Simulation summary

r²SCAN run on Ca2Hf7O16 (R-3) finished: average volume per atom = 12.2 Å³/atom [experiment: volume 12.21 Å³/atom (diffraction)]
HSE06 run on monoclinic Li3SbO4 (P2/c, No. 13) finished: theoretical band gap = 5.28 eV
r²SCAN run on monoclinic TlYI4 (P21/c, No. 14) finished: average volume per atom = 48.4 Å³/atom
r2SCAN+U run on triclinic Li3Cr2O5 (P1, No. 1) finished: energy above the convex hull of competing phases = 27 meV per atom